PBE predicts that BePt(CN)₂ (R3m, no. 160) (compare: mixture) has a volume in PBE of 10.83 Å³ per atom and a formation energy in PBE of 0.013 eV per atom.
In the lab, MgNi2Sn (Fm-3m) shows a volume of 14.17 Å³/atom (diffraction). PBE predicts that MgNi2Sn (Fm-3m) (compare: unasked) has a volume in PBE of 14.76 Å³ per atom and a formation energy in PBE of -0.267 eV per atom.
PBE predicts that SrUTi₂O₆ (Pmn2₁, no. 31) (compare: mixture) has a volume in PBE of 12.16 Å³ per atom, a formation energy in PBE of -2.974 eV per atom and a largest moment on an atom in PBE of 1.95 μB.
As measured, NbNiB (Cmcm) has a volume of 11.41 Å³/atom (diffraction). PBE predicts that NbNiB (Cmcm, no. 63) (compare: mixture) has a volume in PBE of 11.26 Å³ per atom and a formation energy in PBE of -0.590 eV per atom.